{"formula": "Tl3BiSe3", "sg": "R3m", "xc": "SevenNet-l3i5 (machine-learned potential)", "remark": "without LO-TO splitting", "highest optical phonon frequency at Γ [cm^-1]": 173}
{"formula": "orthorhombic Ge₂MoNbSi₂", "sg": "No. 22", "xc": "PET-OMat-S (machine-learned potential)", "shear modulus (VRH average) [GPa]": 105.5, "VRH Young's modulus [GPa]": 261.9, "Poisson's ratio (Voigt–Reuss–Hill average)": 0.241, "longitudinal sound velocity v_l (polycrystalline) [km/s]": 6.577, "aggregate shear-wave velocity V_S [km/s]": 3.840, "Debye temperature (elastic) [K]": 513.0}
{"formula": "monoclinic AlB₂Ga₃P₆", "sg": "No. 8", "xc": "HSE06@PBE", "calculated minimum direct energy gap [eV]": 2.173}
{"formula": "Sc2Al3B3N8", "sg": "Pm", "case": "at 8 GPa", "xc": "DFT (PBEsol)", "electron effective mass [m_0]": 1.23}
{"formula": "trigonal ordered ZnS₀.₆₂₅Se₀.₃₇₅", "sg": "No. 156", "case": "+2% uniaxial deformation along [11̄00]", "xc": "PET-OMat-S (machine-learned potential)", "mean atomic volume [A^3/atom]": 21.7}
{"formula": "rhombohedral ordered Mg₀.₅Cd₀.₅S", "sg": "No. 166", "case": "[112̄0] axis strained by -2.4%, remaining dimensions unchanged", "xc": "DFT (PBE)", "minimum optical phonon frequency ω_min at the Γ point (imaginary modes negative) [cm^-1]": 109.6, "average high-frequency dielectric constant": 6.857, "directionally averaged long-wavelength refractive index": 2.619}
{"formula": "rhombohedral N₂SiZn", "sg": "No. 160", "case": "at 9 gigapascals", "xc": "GW (G₀W₀@PBE)", "calculated band gap [eV]": 2.19}
{"formula": "PbHgSe2", "sg": "R-3m", "case": "at 1 GPa", "xc": "rSCAN", "electronic density of states near the Fermi level (within about 0.2 eV) [states/eV per atom]": 0.134}
{"formula": "TiVMnFe", "sg": "P4mm", "xc": "WC", "remark": "doubtful: the average over energy may be far from the value at the Fermi level itself, and can even change the other way", "electronic density of states near the Fermi level (within about 0.2 eV) [states/eV per atom]": 0.285}
{"formula": "monoclinic Au₃KS₂", "sg": "No. 12", "xc": "DFT (PBE)", "formation enthalpy [eV/atom]": -0.32}
{"formula": "InScB2S6", "sg": "R-3", "xc": "r2SCAN meta-GGA", "electron effective mass [m_0]": 0.80}
{"formula": "tetragonal C₂TaW", "sg": "No. 123", "case": "ε_biax = +2.4% in the (100) plane", "xc": "r2SCAN meta-GGA", "remark": "doubtful", "E_strain [meV atom⁻¹]": 24.27}
{"formula": "Mn6AuGaC2", "sg": "P4/mmm", "xc": "DFT (PBE)", "magnetization M [μB/atom]": 1.44}
{"formula": "rhombohedral C₃Hf₄N", "sg": "No. 166", "case": "ε_biax = +0.5% in the (0001) plane", "xc": "DFT (PBE)", "unit-cell edge length a [Å]": 3.288, "cell length c [Å]": 31.91, "mass density [g cm⁻³]": 12.74, "mean nearest-neighbour distance [Å]": 2.292, "shortest bond length from C to its first coordination sphere [Å]": 2.267, "longest C–X distance (X = first-shell neighbor) [Å]": 2.358}
{"formula": "Ti2TaMo3", "sg": "Cmmm", "case": "-1% biaxial strain in the (001) plane", "xc": "PET-OMAD-S (machine-learned potential)", "mean atomic volume [A^3/atom]": 15.6}
{"formula": "tetragonal Cd₄S₃SnTe₂", "sg": "No. 107", "xc": "r2SCAN meta-GGA", "calculated band gap [eV]": 0.00}
{"formula": "trigonal Se", "sg": "P3221", "case": "at 1.5 GPa", "xc": "PET-MAD-S 1.6+D3(BJ) (machine-learned potential)", "mean atomic volume [A^3/atom]": 25.0, "experimental value": "Se (P3121) at ambient pressure: volume = 27.26 Å³/atom (diffraction)"}
{"formula": "monoclinic Ba₂Bi₂O₂Se₃", "sg": "No. 12", "case": "+0.75% uniaxial deformation along [010]", "xc": "DFT (PBEsol)", "electron effective mass [m_0]": 0.33}
{"formula": "rhombohedral C₅HfNb₃W", "sg": "No. 160", "case": "ε_biax = +0.5% in the (0001) plane", "xc": "DFT (PBEsol)", "mean atomic volume [A^3/atom]": 11.1}
{"formula": "orthorhombic GaO₆Y₃", "sg": "No. 36", "xc": "PBE0@PBE", "calculated minimum direct energy gap [eV]": 6.389, "experimental value": "band gap = 5.49 eV (powder, UV-visible absorption)"}
{"formula": "hexagonal SbW", "sg": "No. 194", "case": "using the CrSb cell parameters", "xc": "DFT (PBEsol)", "remark": "doubtful", "electronic density of states near the Fermi level (within about 0.2 eV) [states/eV per atom]": 1.057, "average Fermi velocity [10⁵ m/s]": 3.203}
{"formula": "hexagonal NTa", "sg": "No. 189", "case": "ε_biax = +1% in the (0001) plane", "xc": "r2SCAN meta-GGA", "remark": "doubtful", "electronic density of states near the Fermi level (within about 0.2 eV) [states/eV per atom]": 0.086}
{"formula": "BeHgZn2Te4", "sg": "C2", "xc": "DFT (PBEsol)", "calculated minimum direct energy gap [eV]": 0.932}
{"formula": "monoclinic CdCuMg₂O₄", "sg": "No. 6", "xc": "PET-OMat-S (machine-learned potential)", "remark": "without LO-TO splitting", "highest optical phonon frequency at Γ [cm^-1]": 580}